DFT results

We ran r2SCAN+rVV10 on cubic Tl<sub>3</sub>PaTe<sub>4</sub> in I-43m and found that its volume per atom is 35.4 Å³/atom. When PtBS3 in P-31m is calculated with r²SCAN, the volume per atom is 18.1 Å³/atom. When tetragonal Cu<sub>2</sub>CoGeS<sub>4</sub> (copper cobalt germanium sulfide) in I-42m is calculated with GGA-PBE, the volume per atom is 18.4 Å³/atom. In the lab, it shows a volume of 18.35 Å³/atom (diffraction). We ran r2SCAN+rVV10 on B1 aluminum nitride and found that its volume per atom is 8.2 Å³/atom. Experiment gives AlN (P63mc) a volume of 10.43 Å³/atom (diffraction). We ran r²SCAN on tetragonal CsRbTlCl<sub>3</sub> in I4/mmm and found that its volume per atom is 31.4 Å³/atom. When trigonal W<sub>7</sub>Os<sub>3</sub>B<sub>2</sub>C<sub>6</sub> in P3m1 is calculated with r²SCAN, the volume per atom is 10.9 Å³/atom. When tetragonal Hg<sub>2</sub>MnI<sub>6</sub> in P4<sub>2</sub>/nmc is calculated with r2SCAN+U+rVV10, the volume per atom is 39.8 Å³/atom. When Cs2KMnO4 in Pmn2_1 is calculated with r2SCAN+U, the volume per atom is 21.1 Å³/atom. We ran r2SCAN+rVV10 on ilmenite nickel(II) titanate and found that its volume per atom is 9.9 Å³/atom. In the lab, it shows a volume of 10.08 Å³/atom (diffraction). We ran r²SCAN on wolframite-type MnMoO4 in P2/c and found that its volume per atom is 11.2 Å³/atom. Experiment gives MnMoO4 (C2/m) a volume of 14.23 Å³/atom (diffraction). When CoBO3 in C2221 is calculated with r2SCAN+U, the volume per atom is 8.9 Å³/atom. When trigonal CuCr<sub>2</sub>Se<sub>4</sub> in P-3m1 is calculated with r²SCAN, the volume per atom is 19.9 Å³/atom. Experimentally, CuCr2Se4 (Fd-3m) has a volume of 19.72 Å³/atom (293 K, diffraction). We ran r²SCAN on tetragonal EuPd<sub>2</sub>Sb<sub>2</sub> in P4/nmm and found that its volume per atom is 22.9 Å³/atom. We ran r2SCAN+rVV10 on monoclinic CaCdAs<sub>2</sub> in P2<sub>1</sub>/m and found that its volume per atom is 22.8 Å³/atom. We ran r²SCAN on monoclinic LiAgCoF<sub>6</sub> in C2/c and found that its volume per atom is 11.4 Å³/atom. We ran r2SCAN+U+rVV10 on NaMnO2 in Pnma and found that its volume per atom is 10.9 Å³/atom. In the lab, NaMnO2 (C2/m) shows a volume of 10.70 Å³/atom (diffraction).